DFT (LDA) predicts that Fe$_3$AlSi$_2$ [P6/mmm] has a volume of 12.7 A^3/atom.

DFT-PBEsol predicts that BeCN$_2$ [I-4m2] has a volume of 9.4 A^3/atom.

DFT-PBEsol predicts that BaAs [P-1] has a volume of 32.0 A^3/atom.

DFT-r2SCAN gives Au7Ag5 [C2/m] a volume of 17.4 A^3/atom.

DFT-r2SCAN predicts that CaYCuTe3 [P21/m] has a volume of 29.6 A^3/atom.

DFT-PBEsol gives ordered Ga$_{0.6}$Al$_{0.4}$P [C2] a volume of 20.3 A^3/atom.

DFT-PBEsol gives ordered Hf$_{0.5}$Zr$_{0.5}$SeH$_2$ [Pm] a volume of 11.8 A^3/atom.

DFT-PBEsol predicts that Co2ZnSi [Cmmm] (remark: doubtful: it relaxed to a cell whose proportions differ from the given one's by over 8%) has a volume of 10.8 A^3/atom.

PET-OMat-S+D3(BJ) (machine-learned potential) gives WMo$_2$S$_4$Te$_2$ [Cm] a volume of 19.7 A^3/atom.

DFT-r2SCAN predicts that ordered Cd$_{0.2}$Zn$_{0.8}$S$_{0.2}$Te$_{0.8}$ [Cm] has a volume of 27.9 A^3/atom.

DFT-HSE06 predicts that PtAu [Pmmn] has a volume of 16.3 A^3/atom.

PET-MAD-S 1.6 (machine-learned potential) gives LaPd$_4$Pt$_2$Sb [P-4m2] a volume of 17.6 A^3/atom.

DFT-r2SCAN gives SnGe2Si2 [C2/m] a volume of 23.7 A^3/atom.

r²SCAN+D3(BJ) predicts that tetragonal antiperovskite Li$_2$HOCl has a volume of 11.1 A^3/atom.

PET-OMat-S (machine-learned potential) gives ordered Mg$_{0.25}$Zn$_{0.75}$InAsSe [R3m] a volume of 27.3 A^3/atom.

HISS gives PtZnAg$_7$ [Imm2] a volume of 16.9 A^3/atom.

DFT-r2SCAN gives Ti$_2$NbSn [Cmcm] a volume of 18.0 A^3/atom.

MACE-MPA-0+D3(BJ) (machine-learned potential) gives Sn$_2$PtS$_2$Se$_4$ [Cm] a volume of 23.0 A^3/atom.

DFT-r2SCAN gives Y$_2$AuP$_2$O [C2/m] a volume of 18.7 A^3/atom.

SevenNet-0 (machine-learned potential) predicts that ULa$_2$O$_6$ [P-3m1] has a volume of 14.8 A^3/atom.

SevenNet-l3i5+D3(BJ) (machine-learned potential) gives scandium oxide bromide [Pmmn] a volume of 20.3 A^3/atom. When it is measured, the volume is 20.36 Å³/atom (293 K, diffraction).

DFT-PBEsol predicts that AlB2-type thorium disilicide has a volume of 19.9 A^3/atom. In experiments on it, the volume is 19.35 Å³/atom (diffraction).

DFT (LDA) gives TaAg [Pm-3m] a volume of 16.8 A^3/atom.

DFT-r2SCAN predicts that CaRh$_2$GeP [I4mm] has a volume of 16.7 A^3/atom.

DFT-PBEsol predicts that Mg$_2$Rh$_2$Si [P4/mbm] has a volume of 15.8 A^3/atom.

HSEsol gives CaMg$_5$Cu$_2$ [Immm] a volume of 21.5 A^3/atom.

PET-OMat-S (machine-learned potential) gives Sn$_3$Se$_2$S$_2$ [P-1] a volume of 28.2 A^3/atom.

DFT-PBEsol predicts that Ti8Ni2CuAg [I4/mmm] has a volume of 15.0 A^3/atom.

r²SCAN+SOC predicts that CdC4N2H4Cl2 [C2/m] has a volume of 13.2 A^3/atom. In the lab, CdC4N2H4Cl2 (C2/m) shows a volume of 12.78 Å³/atom (295 K, diffraction).

PET-OMat-S (machine-learned potential) predicts that Zr$_2$VTe$_4$ [C2/m] has a volume of 26.1 A^3/atom.

DFT-r2SCAN predicts that CsYMnBr$_6$ [P312] has a volume of 39.9 A^3/atom.

MACE-MPA-0 (machine-learned potential) predicts that LaY₃LuP₅ [Cm] has a volume of 23.4 A^3/atom.